According to r²SCAN, Y6In3O2 (I4/mmm) has an a-axis resistivity at room temperature of 53 uOhm cm and a resistivity parallel to c at room temperature of 560 uOhm cm.
At the r²SCAN level, Sr₃Mg₃In₈ (Immm, #71) shows an a-axis resistivity at room temperature of 31 uOhm cm, a ρ (I ∥ b) at room temperature of 52 uOhm cm and a resistivity parallel to c at room temperature of 26 uOhm cm.
At the r²SCAN level, Ti2Ge (P-62m) shows an a-axis resistivity at room temperature of 92 uOhm cm and a resistivity parallel to c at room temperature of 16 uOhm cm.
According to r²SCAN, Zr₆Bi₂P (P6̄2m, #189) has an a-axis resistivity at room temperature of 180 uOhm cm and a resistivity parallel to c at room temperature of 93 uOhm cm.
At the r²SCAN level, HfRh3Zn2 (P-3m1) shows an a-axis resistivity at room temperature of 9.4 uOhm cm and a resistivity parallel to c at room temperature of 13 uOhm cm.
At the r²SCAN level, Ni₂AuSn₄ (R3̄m, #166) shows an a-axis resistivity at room temperature of 8.0 uOhm cm and a resistivity parallel to c at room temperature of 19 uOhm cm.
According to PBEsol + spin-orbit coupling, TaRh₃Al₂ (P4/mmm, #123) has an a-axis resistivity at room temperature of 9.2 uOhm cm and a resistivity parallel to c at room temperature of 7.9 uOhm cm.
According to PBEsol, cubic perovskite SrCrO₃ (Pm3̄m, #221) has an a-axis resistivity at room temperature of 15 uOhm cm, a ρ (I ∥ b) at room temperature of 78 uOhm cm and a resistivity parallel to c at room temperature of 78 uOhm cm. Experiment gives it a resistivity of 400 μΩ cm (cubic perovskite, 298 K, printed as conductivity).
At the r²SCAN level, CoNiSi4 (P4/mmm) shows an a-axis resistivity at room temperature of 6.1 uOhm cm and a resistivity parallel to c at room temperature of 6.9 uOhm cm.
At the r²SCAN level, BiCu₃Se₄ (I4̄2m, #121) shows an a-axis resistivity at room temperature of 62 uOhm cm and a resistivity parallel to c at room temperature of 78 uOhm cm.
According to PBEsol, Ni5Ir (P-62m) has an a-axis resistivity at room temperature of 16 uOhm cm and a resistivity parallel to c at room temperature of 30 uOhm cm.
According to r²SCAN, SrPdGeN (P4/nmm, #129) has an a-axis resistivity at room temperature of 28 uOhm cm and a resistivity parallel to c at room temperature of 63 uOhm cm.
According to r²SCAN, Pd₂Si (I4/mmm, #139) has an a-axis resistivity at room temperature of 7.3 uOhm cm and a resistivity parallel to c at room temperature of 5.0 uOhm cm. In the lab, Pd2Si (P-62m) shows a resistivity of 18.91 μΩ cm (single crystal, in the basal plane, 293 K) and a resistivity of 13.73 μΩ cm (single crystal, along c, 293 K).
According to r²SCAN, Hf₅Ge₃ (P6₃/mcm, #193) has an a-axis resistivity at room temperature of 53 uOhm cm and a resistivity parallel to c at room temperature of 23 uOhm cm. Experimentally, it has a resistivity of 190 μΩ cm (polycrystal, 293 K, four-probe).
According to r²SCAN, Ca₂InN (Cmcm, #63) has an a-axis resistivity at room temperature of 66 uOhm cm, a ρ (I ∥ b) at room temperature of 3000 uOhm cm and a resistivity parallel to c at room temperature of 73 uOhm cm.
At the r²SCAN level, Ni₂Ga₂Al (P3̄m1, #164) shows an a-axis resistivity at room temperature of 5.7 uOhm cm and a resistivity parallel to c at room temperature of 6.7 uOhm cm.
At the PBEsol + spin-orbit coupling level, YPt2Sn (P63/mmc) shows an a-axis resistivity at room temperature of 16 uOhm cm and a resistivity parallel to c at room temperature of 48 uOhm cm.
According to r²SCAN, Ta₄NbW (P4/mmm, #123) has an a-axis resistivity at room temperature of 13 uOhm cm and a resistivity parallel to c at room temperature of 26 uOhm cm.
According to r²SCAN, ScRhIrSi2 (I-4m2) has an a-axis resistivity at room temperature of 27 uOhm cm and a resistivity parallel to c at room temperature of 13 uOhm cm.
According to PBEsol, MgCrPd₆ (P4/mmm, #123) has an a-axis resistivity at room temperature of 24 uOhm cm and a resistivity parallel to c at room temperature of 36 uOhm cm.
According to PBEsol + spin-orbit coupling, Hf₆NiGa₂ (P6̄2m, #189) has an a-axis resistivity at room temperature of 200 uOhm cm and a resistivity parallel to c at room temperature of 40 uOhm cm.
At the r²SCAN level, V3GaC (Cmcm) shows an a-axis resistivity at room temperature of 61 uOhm cm, a ρ (I ∥ b) at room temperature of 120 uOhm cm and a resistivity parallel to c at room temperature of 59 uOhm cm.
At the PBEsol + spin-orbit coupling level, TiP-type HfAs (P63/mmc) shows an a-axis resistivity at room temperature of 34 uOhm cm and a resistivity parallel to c at room temperature of 57 uOhm cm.
At the r²SCAN level, HfPdGa (P-62c) shows an a-axis resistivity at room temperature of 640 uOhm cm and a resistivity parallel to c at room temperature of 94 uOhm cm.